Comparing methods with experiment: band gap

SrBi2O6 (P-31m)
- calculated, mBJ: 2.55 eV
- calculated, DFT (LDA): 1.22 eV
- calculated, DFT-HSE06: 2.77 eV
- experiment: 1.93 eV (optical gap, diffuse reflectance)
- experiment: 2.0 eV (optical gap, diffuse reflectance)

AgGaTe2 (I-42d)
- calculated, DFT-r2SCAN: 0.74 eV
- calculated, DFT-PBE: 0.20 eV
- calculated, GW (G₀W₀@r2SCAN): 1.26 eV
- experiment: 1.32 eV (chalcopyrite, direct)
- experiment: 1.32 eV (chalcopyrite, 298 K, direct)
- experiment: 1.15 eV
- experiment: 1.36 eV

Ta3Pd3Te14 (P21/m)
- calculated, r2SCAN+rVV10: 0.00 eV
- calculated, DFT-HSE06: 0.00 eV
- experiment: 0 eV (monoclinic layered, PdTe2 chains, metallic, no gap)

KLaGeS4 (P21)
- calculated, DFT-r2SCAN: 2.84 eV
- calculated, DFT-HSE06: 3.44 eV
- calculated, DFT-PBE: 2.43 eV
- experiment: 3.4 eV (monoclinic)

KSrPS4 (Pnma)
- calculated, DFT-HSE06: 3.73 eV
- calculated, r2SCAN+rVV10: 2.99 eV
- experiment: 3.84 eV (orthorhombic, TlEuPS4 type, powder, 300 K, UV-vis diffuse reflectance)

trirutile Bi2MgO6
- calculated, DFT-PBEsol: 0.00 eV
- calculated, GW (G₀W₀@HSE06): 1.59 eV
- calculated, DFT (LDA): 0.00 eV
- experiment: 1.61 eV (trirutile)
- experiment: 1.8 eV (optical gap, diffuse reflectance)
- experiment: 1.66 eV (trirutile, powder, UV-Vis diffuse reflectance)

2H-MoSe2
- calculated, GW (G₀W₀@r2SCAN): 1.28 eV
- calculated, DFT-PBEsol: 0.88 eV
- calculated, DFT-r2SCAN: 1.19 eV
- experiment: 1.1 eV (indirect)
- experiment: 1.08 eV (2H, 300 K, photocurrent spectroscopy)
- experiment: 1.16 eV (2H, single crystal, 300 K, FTIR transmission)
- experiment: 1.09 eV

YMo6Se8 (R-3)
- calculated, DFT-r2SCAN: 0.00 eV
- experiment: 0 eV (a metal, no gap)

CoSbS (Pbca)
- calculated, GW (G₀W₀@r2SCAN): 0.87 eV
- calculated, DFT-HSE06: 1.31 eV
- calculated, DFT-r2SCAN: 0.64 eV
- experiment: 0.69 eV (undoped, from high-temperature resistivity, Arrhenius fit of resistivity)
- experiment: 0.62 eV (single crystal, 10 K, absorption edge in optical conductivity)
- experiment: 0.5 eV (pararammelsbergite type, thermal gap, from data above 600 K, resistivity vs temperature)

ScPd (Pm-3m)
- calculated, DFT-HSE06: 0.00 eV
- calculated, DFT-PBE: 0.00 eV
- calculated, DFT-r2SCAN: 0.00 eV
- experiment: 0 eV (CsCl type, a metal, no gap)

LuCoGa5 (P4/mmm)
- calculated, DFT-PBEsol: 0.00 eV
- calculated, DFT-HSE06: 0.00 eV
- calculated, DFT-r2SCAN: 0.00 eV
- experiment: 0 eV (a metal, no gap)

half-Heusler TiIrSb
- calculated, DFT-HSE06: 1.70 eV
- calculated, DFT-r2SCAN: 1.08 eV
- calculated, GW (G₀W₀@PBE): 1.25 eV
- experiment: 2.4 eV (optical gap, diffuse reflectance)

BaHg (Pm-3m)
- calculated, MS2: 0.00 eV
- calculated, DFT-PBE: 0.00 eV
- calculated, DFT-PBEsol: 0.00 eV
- experiment: 0 eV (CsCl type, a metal, no gap)

TlBiP2S6 (P21)
- calculated, r2SCAN+rVV10: 2.05 eV
- calculated, DFT-r2SCAN: 2.24 eV
- calculated, DFT-PBE: 2.03 eV
- experiment: 1.81 eV (optical gap, at 298 K, by diffuse reflectance)

CsCu5S3 (Pmma)
- calculated, DFT-PBE: 0.34 eV
- calculated, DFT-HSE06: 1.24 eV
- calculated, PBE0: 1.83 eV
- experiment: 1.41 eV (UV-vis diffuse reflectance)

U2Pt2Sn (P42/mnm)
- calculated, DFT-r2SCAN: 0.00 eV
- experiment: 0 eV (a metal, no gap)